DFT results

As measured, Sb2SeTe2 (alloy, R-3m) has a band gap of 0.42 eV (98 K, FTIR).
Task: estimate the r²SCAN+D4 result for Sb$_2$SeTe$_2$ (No. 160).
Answer: computed band gap 0.23 eV

Task: estimate the HSE06@PBE result for a (11$\bar{2}$0) slab of ordered CdS$_{0.5}$Se$_{0.5}$ (No. 156) (6.4 Å thick film).
Answer: computed band gap 2.65 eV

Q: What does HSE06 give for ordered Sn$_{0.5}$Ge$_{0.5}$Sb$_2$Se$_2$Te$_2$ (No. 8) (remark: doubtful: the gap is so narrow that the bands may be crossed or inverted)?
A: The computed band gap is 0.07 eV.

Q: What does HSE06@PBE give for ordered Cs$_{0.8}$Rb$_{0.2}$F (No. 12)?
A: The computed band gap is 7.25 eV.

Measurements on CdAl2S4 (I-4) find an optical gap of 3.94 eV (assuming a direct transition, at 85 K, from optical transmittance and reflectance, on a single crystal).
Task: estimate the r²SCAN+rVV10 result for spinel CdAl2S4 (Fd-3m).
Answer: computed band gap 2.97 eV

Task: estimate the PBEsol result for Si$_2$CO$_6$ (No. 21).
Answer: computed band gap 5.96 eV

Q: What does PBE give for a (10$\bar{1}$0) slab of PdCo$_2$ (No. 164) (4.6 Å thick film)?
A: The computed band gap is 0.00 eV.

Task: estimate the PBE0 result for SrCaHfSnO$_6$ (No. 82).
Answer: computed band gap 6.64 eV

Q: What does PW91 give for the (11-20) surface of Ni2Ge (P63/mmc) (4.0 Å film)?
A: The computed band gap is 0.00 eV.

Q: What does HSE06@PBE give for ordered Sn$_{0.75}$Ge$_{0.25}$S$_{0.125}$Se$_{0.625}$Te$_{0.25}$ (No. 6)?
A: The computed band gap is 0.85 eV.

Task: estimate the PBEsol result for a (100) film of Mg5ZnO6 (about 13 Å thick, with Cu for the outermost Mg).
Answer: computed band gap 0.00 eV

Q: What does PBEsol give for a (0 1 0) slab of Li$_2$ZnGeO$_4$ (No. 12) (5.8 Å thick film)?
A: The computed band gap is 2.69 eV.

When bulk Y2C (R-3m) is measured, the band gap is 0 eV (metallic, no gap).
Q: What does PBEsol give for a (11$\bar{2}$0) slab of anti-CdCl2-type Y$_2$C (8.9 Å thick film)?
A: The computed band gap is 0.00 eV.

Q: What does PBE+SOC give for a (100)-oriented film of ordered W$_{0.5}$Mo$_{0.5}$Si$_2$ (~8 Å thick ({001} of the parent tetragonal lattice), outermost Si replaced by Ge)?
A: The computed band gap is 0.00 eV.

Q: What does HSE06@PBE give for the (100) surface of GeSiO4 (P-421m) (4.3 Å film)?
A: The computed band gap is 5.01 eV.

Q: What does PBE0@PBE give for the (11-20) surface of Li2TaNbO6 (R-3) (10.3 Å film)?
A: The computed band gap is 5.75 eV.